{"formula": "GeSb2Te4", "case": "two-dimensional crystal, -0.75% biaxial strain in its plane", "xc": "MS2", "remark": "doubtful", "electron affinity [eV]": 3.98}
{"formula": "HfTaC2", "sg": "P4/mmm", "xc": "LDA", "formation energy [eV/atom]": -0.87}
{"formula": "ordered In0.5Ga0.5S", "sg": "P-6m2", "xc": "PBE+D3(BJ)", "formation energy [eV/atom]": -0.63}
{"formula": "Hf3Co4Ni2Si6", "sg": "F222", "case": "-0.5% biaxial strain in the (001) plane", "xc": "SevenNet-0 (machine-learned potential)", "volume [Å³/atom]": 13.4}
{"formula": "PdNi", "sg": "R-3m", "case": "+1.5% biaxial strain in the (0001) plane", "xc": "AM05", "density of states within about 0.2 eV of the Fermi level [states/eV per atom]": 1.597, "mean Fermi velocity [10⁵ m/s]": 2.898, "spin polarisation near the Fermi level [%]": -78.40, "largest spin moment on one atom [μB]": 0.849}
{"formula": "Ag2PbGeSe4", "sg": "I-4", "case": "+2% uniaxial strain along [110]", "xc": "PBE", "calculated smallest direct gap [eV]": 1.011}
{"formula": "InBSb2", "sg": "R3m", "case": "at 3 GPa", "xc": "PBEsol", "volume [Å³/atom]": 24.2}
{"formula": "PtTl4", "sg": "Im-3m", "case": "at 2 GPa", "xc": "LDA", "calculated band gap [eV]": 0.00}
{"formula": "CoNi2Si6", "sg": "P-3m1", "case": "+6.75% shear strain between [1-100] and [0001]", "xc": "GFN1-xTB (tight binding)", "energy relative to the unstrained cell [meV/atom]": 3.114, "shear stress [GPa]": 1.097}
{"formula": "InGaAl2S5O", "sg": "P1", "case": "-3% biaxial strain in the (001) plane", "xc": "r²SCAN", "calculated smallest direct gap [eV]": 2.271}
{"formula": "Nb2O5", "sg": "I4/mmm", "experiment": "Nb2O5 (C2/c): volume = 11.91 Å³/atom (diffraction)", "xc": "PBEsol", "volume [Å³/atom]": 18.8}
{"formula": "In2CuBi", "sg": "Fm-3m", "case": "at 8 GPa", "xc": "PBEsol", "volume [Å³/atom]": 21.3}